First-principles data

hcp Ta (P63/mmc) by EAM (force field) (remark: doubtful: it relaxed to a cell whose proportions differ from the given one's by over 8%) -> volume per atom 17.7 Å^3/atom [expt.: Ta (P-421m): volume 18.41 Å³/atom (diffraction)]
NbFeSe<sub>4</sub>, atomically thin sheet by PBE -> mean nearest-neighbor separation 2.454 angstrom, vertical height h between the lowest and highest atoms 3.381 angstrom, a 3.419 angstrom, lattice parameter b 5.638 angstrom, mean bond length between the Nb site and its 6 nearest neighbours 2.577 angstrom
MgGeO3 (P4mm) by PBE+D3(BJ) -> density 4.215 g/cm3, mean nearest-neighbor separation 1.866 angstrom, a 3.494 angstrom, c 4.676 angstrom, mean bond length between the Ge site and its 5 nearest neighbours 1.854 angstrom [expt.: MgGeO3 (ilmenite, R-3): density 4.97 g/cm³]
CuPt-ordered Ga<sub>2</sub>PAs by PBEsol -> volume per atom 21.4 Å^3/atom
orthorhombic Zr<sub>2</sub>LaCsO<sub>6</sub> (Amm2, #38), uniaxial strain ε = -3% along [010] by r2SCAN -> theoretical direct band gap 3.789 eV
orthorhombic ReTaB (Fmmm, #69) by WC -> ΔH<sub>f</sub> -0.45 eV atom⁻¹
orthorhombic Ag<sub>2</sub>ClBr (Amm2, #38) by PBEsol -> ΔH<sub>f</sub> -0.37 eV atom⁻¹
orthorhombic PtTiSi (Pnma, #62) by r2SCAN -> volume per atom 14.7 Å^3/atom
tetragonal AlScN<sub>2</sub> (P4/mmm, #123) by PW91 -> ΔH<sub>f</sub> -1.43 eV atom⁻¹
rhombohedral Cd<sub>2</sub>SeTe (R3m, #160) by PET-MAD-S 1.6+D3(BJ) (machine-learned potential) -> volume per atom 31.4 Å^3/atom
monoclinic HfSi<sub>3</sub>O<sub>8</sub> (P2, #3), +0.75% equibiaxial strain in (001) by PBE -> maximum first-shell bond length around oxygen 2.021 angstrom, strain component in the direction normal to (001) -0.471 %
monoclinic ZnBeSTe (Cm, #8), +1.6% equibiaxial strain in (001) by r2SCAN -> hole conductivity effective mass (directional harmonic mean) 0.347 mₑ, elastic strain energy 3.706 meV/atom, average in-plane stress (σ<sub>xx</sub> + σ<sub>yy</sub>)/2 (tensile > 0) 1.829 GPa
rock-salt PbTe (Fm-3m, #225), +1% equibiaxial strain in (001), other strain components zero by TASK -> theoretical direct band gap 1.624 eV [expt.: unstrained PbTe (rocksalt, Fm-3m): smallest direct gap 0.32 eV (300 K)]
Co4Ni3Cu (Pmmm), at 4 GPa by LDA -> maximum first-shell bond length around copper 2.443 angstrom, volumetric strain -1.548 %
monoclinic Al<sub>2</sub>NiCo (Pm, #6), +1.6% equibiaxial strain in (001) by PBEsol -> magnetic moment per atom 0.07 μB per atom
trigonal W<sub>4</sub>Se<sub>5</sub>Te<sub>3</sub> (P3m1, #156) by PBE+D3(BJ) -> volume per atom 21.4 Å^3/atom